Sr₃ZnTaNbO₉ (P3m1) by MACE-MPA-0+D3(BJ) (machine-learned potential) => volume 13.2 Å³ per atom
ZrS2 (P21/m), (100) surface, 19.2 Å film by HISS => ionization potential 6.99 eV [experiment: ZrS2 (P-3m1): ionisation energy = 6.9 eV (single crystal, (001) face, photoemission threshold)]
LiNbO3-type MgTiO₃ (R3c), In dopant on a Mg site, sublattice concentration 1/8 by r2SCAN+rVV10 => net spin moment of the cell 1 μB, largest spin moment on one atom 0.142 μB
Rb₅CoTeO₂ (P4/mmm), neutral Rb vacancy (13-fold site), 36-atom supercell by GGA-PBEsol => net spin moment of the cell 9 μB, largest spin moment on one atom 1.806 μB